MgHgS2 (R-3m) was studied in PET-OMat-S+D3(BJ) (machine-learned potential), where its cell volume per atom equals 23.6 A^3/atom.

hafnium disulfide (R-3m, rhombohedral) was studied in rVV10 (remark: without LO-TO splitting), where its highest Γ-point phonon frequency equals 321 cm^-1. As measured, HfS2 (1T, P-3m1) has a highest zone-centre phonon of 340.2 cm⁻¹ (300 K, Raman scattering).

Within optB86b-vdW, Al3AsSb2 (P3m1, trigonal) is found to have an E_f of -0.24 eV/atom.

Within PET-OMat-S (machine-learned potential), CdPb4Te5 (I4/mmm) is found to have a cell volume per atom of 34.2 A^3/atom.

Within HISS, LaCo3Pd2 (Cmmm, orthorhombic) is found to have a cell volume per atom of 17.7 A^3/atom.

nickel niobate (C2/m, monoclinic) was studied in CHGNet 0.3.0 (machine-learned potential), where its bulk modulus B0 equals 90 GPa.

Within LDA, Cu2In2SSe3 (C2, monoclinic) is found to have an E_f of -0.45 eV/atom.

Within r2SCANh, ordered Sn0.5Ge0.25Si0.25 (R3m, rhombohedral) is found to have a calculated minimum direct band gap of 0.541 eV.

CdHg2MgTe4 (I-4, tetragonal) was studied in HSE06, where its me* equals 0.09 m_e.

Ag2HgGeTe4 (I-42m, tetragonal) was studied in HSE12, where its calculated electronic band gap equals 0.52 eV.

LaBiRuAlO6 (R3, rhombohedral) was studied in BEEF-vdW, where its electronic density of states near the Fermi level (within about 0.2 eV) equals 0.472 states/eV per atom, its spin polarisation near the Fermi level equals -95.65 % and its highest spin moment of any atom equals 0.737 Bohr magnetons.

Within r2SCAN, Hg2Ag3 (C2/m, monoclinic) is found to have a lowest ω_opt(Γ) (< 0 if imaginary) of 57.67 cm^-1.